DFT results

Formula, Space group, Case, lab value, Theory, Remark, Result
KAgS, Pnma, -, -, r2SCAN, -, G 6 GPa; elastic modulus 17 GPa
ferroelectric LiTaO3, R3c, -, "bulk modulus = 126.36 GPa (trigonal, 298 K, Hill average of measured adiabatic single-crystal elastic constants)", r2SCAN+rVV10, -, incompressibility 139 GPa
zinc metagermanate ilmenite, -, "start: r²SCAN, carriers: electrons", -, "G0W0 from r2SCAN, with spin-orbit coupling where it matters, averaged at 300 K, over all directions", -, average electron effective mass (G0W0) 0.27 m_e
IrMn₃, "P6₃/mmc, #194", -, -, r2SCAN, -, G 57 GPa; elastic modulus 150 GPa
orthorhombic perovskite CrCaO₃, -, -, -, r2SCAN, without LO-TO splitting, maximum zone-center phonon frequency (no LO-TO splitting) 744 cm^-1
AlGeSe, "R-3m, #166", -, -, r2SCAN+D4, -, area-normalized exfoliation energy 12.6 meV/Å^2
(10-1) Sr₂SiS₄ surface, "P2₁/m, #11", -, -, r2SCAN+rVV10, -, surface formation energy 0.4 J/m²
Pd₄SrSi₄, "I4/m, #87", -, -, r2SCAN, -, atomic hydrogen adsorption energy minus CO adsorption energy from the r²SCAN meta-GGA 0.59 eV
(110) copper aluminum ditelluride surface, "I-42d, #122", -, -, the study of adsorption in HSE06+D4 (starting from r2SCAN's structures), at this coverage, adsorption energy ΔE_H calculated with HSE06+D4 0.60 eV
Mo2SeS3, P-6m2, -, -, r2SCAN+rVV10, -, incompressibility 56 GPa
Co₂Hf₅Te₂, "Cmcm, #63", -, -, r2SCAN, -, atomic volume 20 A^3/atom
W5Mo3, P4/mmm, -, -, r2SCAN+rVV10, -, atomic volume 16 A^3/atom
SnBi₂Te₄, "R-3m, #166", -, -, "the RPA on parting layers (on PBEsol's orbitals, with r2SCAN+rVV10's spacing and relaxation)", -, exfoliation energy in the random phase approximation 16.5 meV/Å^2
osbornite (titanium nitride), -, -, volume = 9.51 Å³/atom (diffraction), optB86b-vdW, -, atomic volume 9 A^3/atom
InAsTe₃, "Cmc2₁, #36", -, -, rev-vdW-DF2, -, atomic volume 30 A^3/atom
Co₅MgSr₁₂Si₁₂O₄₂, "P1, #1", -, -, r2SCAN+U, -, atomic volume 14 A^3/atom
AsTeSe4, C2/m, -, -, optB86b-vdW, -, magnetic moment per atom 0.0 μB per atom
(11-21) AlWSi surface, "P3₂12, #153", -, -, LDA, -, work function Φ 4.7 eV
manganese(III) oxychloride, "P2₁/m, #11", -, -, HSE06, -, calculated smallest direct gap 2.37 eV
Ca3Bi2Te6, R-3m, (0001) surface, -, r2SCAN, -, surface formation energy 0.0 J/m²
VNi12Ge3, Im-3m, -, -, r2SCAN, -, ρ 9.20 g/cm3; energy relative to the most stable decomposition products 8 meV/atom; E_coh 4.74 eV per atom; total density of states (TDOS) at EF 0.36 per eV per atom
AuY₂Te, "Cmcm, #63", -, -, r2SCAN, -, atomic volume 27 A^3/atom
Eu4H9, I4/mmm, -, -, HSE06, the magnetic order is undecided, largest atomic magnetic moment 6.71 μ_B; magnetisation μ0M 1.78 T; FM stabilisation energy against the most favourable competing order 8 meV per magnetic atom
Ga₃ZnON₃, "P1, #1", -, -, HSE06, -, calculated band gap 2.6 eV
RhNd₂Ge₃, "Pmm2, #25", -, -, r2SCAN, 4f moments left out, magnetic moment per atom 0.0 μB per atom
(01-1) Sn₁₆Cd₈Be₈SbP₃₁ surface, "P1, #1", -, -, r2SCAN, -, surface formation energy 0.8 J/m²
Ti₁₂Zr₄HfBa₁₅O₄₈, "P1, #1", -, -, HSE06, -, calculated band gap 1.0 eV
HfTeSe, P3m1, -, -, GLLB-SC, -, "calculated ΔEg (smallest vertical gap minus band gap, GLLB-SC) 0.94 eV"
MnZn₄Te₄Se, "I-4, #82", -, -, r2SCAN+rVV10, -, magnetic moment per atom 0.0 μB per atom
ZrTi4N, C2/c, interstitial Ni, -, r2SCAN, -, binding energy of a single interstitial Ni atom -0.76 eV; relaxation volume of one Ni interstitial 13.9 Å³; total magnetic moment of the cell with one extra Ni atom relative to the pristine cell 0.00 μ_B
GaV2O4, I41/amd, -, -, r2SCAN+U, -, ΔEf -2.4 eV per atom
GaAlSb2, P-4m2, -, -, HSE06+D3, -, magnetic moment per atom 0.0 μB per atom